Computed values

Compound & Space group & Case & Method & ΔG$_{pbx}$ (pH 5.5, 0.7 V) [eV per atom] & Proportion of atoms other than O and H forming aqueous or gaseous species at 0.7 V and pH 5.5 [%] & Volume ratio of oxygen-containing solid products to the parent phase at pH 5.5 and 0.7 V \\
\hline
LuPdPb & P$\bar{6}$2m, hexagonal & pH: 5.5 & a Pourbaix diagram (r2SCAN, with tabulated energies of ions and oxides) & 2.51 & 67 & 0.0 \\